DFT results

TiW3 (Fm-3m) was studied in r2SCAN, from the optical spectrum, where its Drude plasma energy ħω_p equals 7.42 eV.
Within r2SCAN, from the optical spectrum, ordered Ta0.25Nb0.75C (Cmmm) is found to have a Drude plasma energy ħω_p of 7.08 eV.
Within r2SCAN, from the optical spectrum, TiHg (P4/mmm) is found to have a Drude plasma energy ħω_p of 4.37 eV.
Within r2SCAN, from the optical spectrum, La2N (R-3m) is found to have a Drude plasma energy ħω_p of 2.96 eV.
V2AlB6 (P6/mmm) was studied in r2SCAN, from the optical spectrum, where its Drude plasma energy ħω_p equals 4.43 eV.
Measurements on TaS2 (P63/mmc) find a plasma energy of 2.98 eV (single crystal, in the basal plane, in-plane reflectivity). Within r2SCAN, from the optical spectrum, 2H-TaS2 (P63/mmc) (wavelength: 500, thickness: 10) is found to have a Drude plasma energy ħω_p of 3.00 eV.
Within r2SCAN, from the optical spectrum, Sc3Ge4 (Cmcm) is found to have a Drude plasma energy ħω_p of 3.19 eV.
Within r2SCAN, from the optical spectrum, NbB3 (C2/c) is found to have a Drude plasma energy ħω_p of 4.83 eV.
ScAl2Ge2 (P-3m1) (wavelength: 633, thickness: 10) was studied in r2SCAN, from the optical spectrum, where its Drude plasma energy ħω_p equals 4.46 eV.
Within r2SCAN, from the optical spectrum, ZrW3N4 (Pm-3m) is found to have a Drude plasma energy ħω_p of 7.41 eV.
SmCdGa (P-62m) was studied in r2SCAN, from the optical spectrum, where its Drude plasma energy ħω_p equals 1.52 eV.
Within r2SCAN, from the optical spectrum, Ta4Tc (I4/m) is found to have a Drude plasma energy ħω_p of 5.84 eV.
Tb2MnC4 (Ibam) was studied in r2SCAN, from the optical spectrum, where its Drude plasma energy ħω_p equals 1.84 eV.
Within r2SCAN, from the optical spectrum, Ca3NiSn3 (C2/m) (wavelength: 633, thickness: 10) is found to have a Drude plasma energy ħω_p of 2.93 eV.
FeB-type MnB (Pnma) was studied in r2SCAN, from the optical spectrum, where its Drude plasma energy ħω_p equals 2.78 eV.
Within r2SCAN, from the optical spectrum, Re3Rh (P63/mmc) is found to have a Drude plasma energy ħω_p of 5.99 eV.
Within r2SCAN+rVV10, from the optical spectrum, CaLa2Sb2 (P4/mbm) is found to have a Drude plasma energy ħω_p of 1.52 eV.
Within r2SCAN, from the optical spectrum, PrGeSi (I4_1md) is found to have a Drude plasma energy ħω_p of 5.58 eV.
antiperovskite Ti3TlN (wavelength: 633, thickness: 10) was studied in PBEsol, from the optical spectrum, where its Drude plasma energy ħω_p equals 1.28 eV.
ErNi5H6 (P3m1) was studied in r2SCAN, from the optical spectrum, where its Drude plasma energy ħω_p equals 3.23 eV.
HoRuGa3 (Pm-3m) was studied in r2SCAN, from the optical spectrum, where its Drude plasma energy ħω_p equals 3.59 eV.
Pr5Si4 (P4_12_12) (wavelength: 633, thickness: 10) was studied in PBEsol, from the optical spectrum, where its Drude plasma energy ħω_p equals 1.22 eV.
Within r2SCAN, from the optical spectrum, Sc2HfN3 (Immm) is found to have a Drude plasma energy ħω_p of 5.73 eV.
Cu5Ge (R32) was studied in r2SCAN, from the optical spectrum, where its Drude plasma energy ħω_p equals 6.39 eV.
Within r2SCAN, from the optical spectrum, Ti4SiC2 (Cmcm) (wavelength: 633, thickness: 10) is found to have a Drude plasma energy ħω_p of 2.21 eV.
BaCdGa3 (I-4m2) was studied in r2SCAN, from the optical spectrum, where its Drude plasma energy ħω_p equals 4.67 eV.
In the lab, PtSe2 (P-3m1) shows a plasma energy of 1.09 eV (in the basal plane, 10 K, Drude-Lorentz fit to infrared conductivity). 1T-PtSe2 (P-3m1) was studied in r2SCAN, from the optical spectrum, where its Drude plasma energy ħω_p equals 1.97 eV.
Bi3In3Se8 (R-3m) was studied in r2SCAN+rVV10, from the optical spectrum, where its Drude plasma energy ħω_p equals 2.91 eV.
Within r2SCAN, from the optical spectrum, Zr2S3 (C2/m) is found to have a Drude plasma energy ħω_p of 3.92 eV.
V2Fe3Si (I41/amd) was studied in r2SCAN, from the optical spectrum, where its Drude plasma energy ħω_p equals 2.96 eV.
Within r2SCAN, from the optical spectrum, ScRu2B3 (Cmcm) is found to have a Drude plasma energy ħω_p of 2.27 eV.
Within r2SCAN, from the optical spectrum, half-Heusler MgAuSn (F-43m) is found to have a Drude plasma energy ħω_p of 6.78 eV.